Formula  Symmetry  Case  Functional  Remark  Result  expt.
Zr3TiN2  Imma  Imm2 order  DFT-PBE  -  formation energy -1.24 eV/atom  -
cubic Mg3ZnTe4  P-43m  +1% biaxial strain in the (111) plane  DFT-PBE  -  calculated bandgap energy 1.69 eV  -
monoclinic Ti4CrMoN6  C2/m  +2.4% uniaxial strain along [100]  CHGNet 0.3.0 (machine-learned potential)  -  E_strained − E_unstrained 1.848 meV/atom; uniaxial normal stress (compression negative) 2.600 GPa  -
tetragonal Li2TaNbS6  P4/m  -  DFT-r2SCAN  -  calculated bandgap energy 0.00 eV  -
tetragonal TaRhCo2  P4/mmm  -  r²SCAN+rVV10  -  average volume per atom 12.5 Å³/atom  -
tetragonal NaCu4S3  P4/mmm  -  DFT-PBE  -  average volume per atom 16.6 Å³/atom  -
ferroelectric LiTaO3  R3c  +2.4% biaxial strain in the (11-20) plane, other dimensions held  PET-OMAD-S (machine-learned potential)  -  E_strained − E_unstrained 11.52 meV/atom; mean in-plane normal stress in the tension-positive convention 6.859 GPa  -
monoclinic ZrTi3Si3Ge  Pm  -0.75% biaxial strain in the (010) plane  PET-OMAD-S (machine-learned potential)  -  E_strained − E_unstrained 1.452 meV/atom; mean in-plane normal stress in the tension-positive convention -1.967 GPa  -
Sb  Pm-3m  -  SCAN  -  average volume per atom 28.9 Å³/atom  volume = 31.55 Å³/atom (diffraction)
tetragonal Ag6InSn  P4/mmm  -4.5% biaxial strain in the (001) plane, other dimensions held  DFT-PBEsol  doubtful  E_strained − E_unstrained 56.17 meV/atom  -
tetragonal Mg4CuSe5  I4/mmm  +1.5% biaxial strain in the (001) plane  DFT-PBEsol  -  lattice parameter a 3.860 Å; lattice parameter c 26.63 Å; calculated density 4.651 g cm⁻³; average nearest-neighbor distance ⟨dNN⟩ 2.629 Å; minimum first-shell distance around Cu 2.535 Å; largest Cu–ligand distance in the first coordination shell 2.729 Å  -
hexagonal chromium disilicide  P6422  -0.75% biaxial strain in the (0001) plane  DFT-PBE  -  lattice parameter a 4.380 Å; lattice parameter c 6.397 Å; calculated density 5.070 g cm⁻³; average nearest-neighbor distance ⟨dNN⟩ 2.478 Å; minimum first-shell distance around Cr 2.480 Å; largest Cr–ligand distance in the first coordination shell 2.533 Å  unstrained CrSi2 (P6222): density = 4.99 g/cm³ (298 K, X-ray density); unstrained CrSi2 (hexagonal, P6222): a = 4.428, c = 6.363 Å
WMoO6  P4212  -  DFT-PBEsol  -  formation energy -2.11 eV/atom  -
hexagonal Sc2CuS3Se  P-6m2  +1.5% uniaxial strain along [11-20], other dimensions held  PBE+D3(BJ)  -  average nearest-neighbor distance ⟨dNN⟩ 2.438 Å; minimum first-shell distance around S 2.180 Å; largest S–ligand distance in the first coordination shell 2.477 Å  -
GeBiSbS4  -  nanosheet  DFT-r2SCAN  doubtful  electron affinity (EA) 6.03 eV  -
wurtzite aluminum nitride  P63mc  -2.25% uniaxial strain along [11-20], other dimensions held  MEAM (force field)  -  E_strained − E_unstrained 5.756 meV/atom; uniaxial normal stress (compression negative) -8.099 GPa  -